First-principles data

| Compound | Space group | Case | lab value | Functional | Remark | Result |
|---|---|---|---|---|---|---|
| hexagonal TaNbW<sub>2</sub>Se<sub>8</sub> | No. 187 | - | - | vdW-DF-C09 | - | V/N 20.8 A^3/atom |
| trigonal AlB<sub>3</sub>N<sub>2</sub>P<sub>2</sub> | No. 156 | (0001) biaxial strain, ε<sub>∥</sub> = +2.4%, ε<sub>⊥</sub> = 0 | - | r2SCAN+D3(BJ) | - | DOS within ~0.2 eV of E<sub>F</sub> 0.173 states/eV per atom; average in-plane normal stress (+ tensile, − compressive) 10.12 GPa |
| Rb2PbCdI6 | P4/mmm | - | - | PBEsol | - | ρ 4.637 g/cm³; average distance from each atom to its closest neighbor 3.196 angstrom; lattice constant a 6.125 angstrom; c 11.95 angstrom; mean radius of the first coordination shell around the iodine site 3.017 angstrom |
| rhombohedral MgZnO<sub>2</sub> | No. 160 | at p = 8 GPa | MgZnO2 (alloy, P63mc): band gap = 4.5 eV (film) | GW (G0W0@PBE) | - | calculated minimum direct band gap 3.649 eV |
| orthorhombic Al<sub>2</sub>AsSb | No. 31 | ε_[010] = -4.5%, uniaxial | - | PBEsol | - | wavenumber of the lowest-lying optical phonon at the Brillouin zone centre (negative if imaginary) 51.82 1/cm |
| rhombohedral MgSnN<sub>2</sub> | No. 166 | - | - | PET-OMat-S+D3(BJ) (machine-learned potential) | without LO-TO splitting | maximum zone-center phonon frequency (no LO-TO splitting) 595 1/cm |
| rhombohedral Sc<sub>2</sub>YInO<sub>6</sub> | No. 146 | +0.5% (0001) biaxial strain | - | GLLB-SC | doubtful | hole effective mass (harmonic mean over directions) 2.853 m0 |
| tetragonal FeCu<sub>3</sub> | No. 123 | +1.2% (001) biaxial strain | - | PET-OMat-S (machine-learned potential) | - | V/N 12.0 A^3/atom |
| rhombohedral Ag<sub>4</sub>SnIn | No. 146 | at p = 8 GPa | - | r2SCAN | - | lattice constant a 5.188 angstrom; c 13.87 angstrom; ρ 10.25 g/cm³; average distance from each atom to its closest neighbor 2.883 angstrom; mean radius of the first coordination shell around the silver site 2.918 angstrom |
| Pb2ZrTiO6 | P4mm | +2.4% biaxial strain in the (001) plane, other dimensions held | - | TPSS | - | calculated E<sub>gap</sub> 1.80 eV |
| trigonal SiGe | No. 156 | +1.2% (0001) biaxial strain | Si0.5Ge0.5 (alloy, amorphous): optical gap = 1.45 eV (film, hydrogenated a-Si,Ge:H, about 50 at.% Ge, glow discharge, Tauc plot) | B3PW91 | - | calculated E<sub>gap</sub> 1.47 eV |
| tetragonal Au<sub>3</sub>In<sub>4</sub> | No. 139 | - | - | WC | doubtful: it includes the strain energy of another functional's geometry | heat of formation -0.10 eV/atom |
| tetragonal Ge | No. 139 | - | Ge (Fd-3m): volume = 22.63 Å³/atom (298 K, diffraction) | PBE | - | V/N 25.6 A^3/atom |
| cubic SrCl<sub>2</sub> | - | - | band gap = 7.5 eV (Cl K and L2) | HSE06@PBE | - | calculated E<sub>gap</sub> 6.69 eV |
| Ru5Cu2Al7 | P4/mmm | +2.4% biaxial strain in the (001) plane, other dimensions held | - | r2SCAN | doubtful: the average over energy may be far from the value at the Fermi level itself, and can even change the other way | DOS within ~0.4 eV of E<sub>F</sub> 0.454 states/eV per atom |
| AlN | F-43m | -1% biaxial strain in the (111) plane | - | vdW-DF-C09 | - | wavenumber of the lowest-lying optical phonon at the Brillouin zone centre (negative if imaginary) 663.8 1/cm |